DD-PBE0 predicts that a neutral H vacancy (site 1 of 2) in alpha-CaB2H8 [Fddd] (44-atom cell) (remark: doubtful) has a calculated widest band gap in the vicinity of the Fermi level of 4.169 eV.
optPBE-vdW gives K4NiO4 [C2/m, No. 12] a net magnetization of 0.2 μ_B/atom.
BEEF-vdW gives neutral Cu in an interstitial position (Cu_i) in InGa6AlN8 [F-43m, No. 216] (32-atom simulation cell, with respect to the elemental phases) a defect formation enthalpy ΔHf of 4.6 eV.
DFT (r2SCAN) predicts that substitutional Cd on the Al site (CdAl) in CrAlF6 [R-3, No. 148] (substitution level 1/4) has a unit-cell edge length a of 4.911 angstrom, a c-axis lattice parameter of 13.27 angstrom, a mean distance between the dopant and its 6 nearest neighbours of 2.146 angstrom and a volume change per atom of 3.057 %.
HSE06+D3 predicts that a free-standing 2D crystal of B7N4P3 [Cm, No. 8] (1-layer-thick film) has a cleavage energy Ecl of 0.3 J/m^2.
hybrid DFT (HSE06) gives B-type scandia [C2/m, No. 12] a calculated widest band gap in the vicinity of the Fermi level of 5.264 eV and a calculated energy gap between occupied and unoccupied states of 5.264 eV. When Sc2O3 (bixbyite, Ia-3) is measured, the band gap is 6.3 eV.
DFT-PBEsol predicts that substitutional Fe on the Rh site (FeRh) in NbRhCo2 [P4/mmm, No. 123] (substitution level 1/8) has a spin polarisation in the vicinity of the Fermi level of -3.46 %, a total spin moment per cell of 2.008 μ_B and a largest atomic spin magnetic moment of 1.490 μ_B.
HSE03 gives the (001) CeAgSi2 surface [Cmcm, No. 63] (slab thickness = 8.3 Å) a net magnetization of 0.3 μ_B/atom.
DFT (r2SCAN) predicts that FeCo2Ge2 [Pmma, No. 51] has an E_f of -0.1 eV atom⁻¹.
PET-MAD-S 1.6 (machine-learned potential) gives the (100) surface of YB [Cmcm] (7.0 Å film) a γ_surf of 1.9 J/m^2.
hybrid DFT (HSE06) predicts that a neutral Cd vacancy (site 1 of 3) in CsLiCd3O4 [Cm] (27-atom cell, from the pure elements) (remark: doubtful: it includes the strain energy of another functional's geometry) has a defect formation enthalpy ΔHf of 5.0 eV.
r²SCAN+D3(BJ)-ATM predicts that the neutral Sn vacancy (VSn) in TaSn2 [P3112, No. 151] (periodic cell with 27 atoms) has a density of electronic states g(E) within roughly 0.4 eV on either side of the Fermi level of 0.396 states/eV per atom.
hybrid DFT (HSE06) gives substitutional I on the S site (IS) in chalcopyrite copper gallium sulfide (substitution level 1/16) (remark: doubtful: it includes the strain energy of another functional's geometry) a substitutional energy of 2.9 eV.
DFT (r2SCAN) gives the (111) Sc2Ir6B surface [Fm-3m, No. 225] (slab thickness = 4.6 Å) a γ_surf of 2.5 J/m^2.
PET-MAD-S 1.6 (machine-learned potential) gives Ca8Zn6CdIn [Cmmm] a bulk modulus B0 of 36 GPa.
SOGGA predicts that LiCuAg2Cl4 [I-42m, No. 121] has a spectral reflectance at 589 nm of 12.52 %, a n at 589 nm of 2.084, an absorption index k at 589 nm of 0.137, a n at 193 nm of 2.274 and an absorption index k at 193 nm of 0.715.
DFT (r2SCAN) gives the neutral Pb vacancy (VPb) in CaPb4S5 [I4/m, No. 87] (periodic cell with 30 atoms) an average outward displacement of the defect's nearest neighbors of 0.107 angstrom and a max. displacement of host atoms of 0.169 angstrom.
hybrid DFT (HSE06) gives BaSrPbS4 [P21/m, No. 11] a strong-absorption onset (α = 10 μm⁻¹) of 2.888 eV, a spectral reflectance at 589 nm of 19.16 %, a n at 589 nm of 2.557, an absorption index k at 589 nm of 0.003, a n at 193 nm of 2.259 and an absorption index k at 193 nm of 1.460.
DFT-PBEsol gives Zn4Ga6Al5In [C2/m, No. 12] an E_f of 0.1 eV atom⁻¹.
DFT (r2SCAN) gives the (010) surface of ScTi2N3 [Immm] (6.4 Å film) a γ_surf of 1.4 J/m^2.
DFT (r2SCAN) gives neutral antisite Ga on the Mg sublattice (GaMg) (13-fold site) in Mg6CuGa2 [P-62m, No. 189] (periodic cell with 27 atoms) a density of electronic states g(E) within roughly 0.4 eV on either side of the Fermi level of 0.355 states/eV per atom.
DFT (r2SCAN) gives Ba2LaRuO6 [Fm-3m] (remark: not the ground state) a mean atomic volume of 16 Å3/atom. Measurements on Ba2LaRuO6 (P-1) find a volume of 15.59 Å³/atom (diffraction).
rMS-RPBEl gives substitutional Ga on the Si site (GaSi) in HfRu2Si2 [I4/mmm, No. 139] (substitution level 1/10) a density of electronic states g(E) within roughly 0.4 eV on either side of the Fermi level of 0.392 states/eV per atom.
DFT-PBEsol predicts that the (10-10) Mg3TiRh4 surface [R-3m, No. 166] (slab thickness = 3.8 Å) has a γ_surf of 2.0 J/m^2.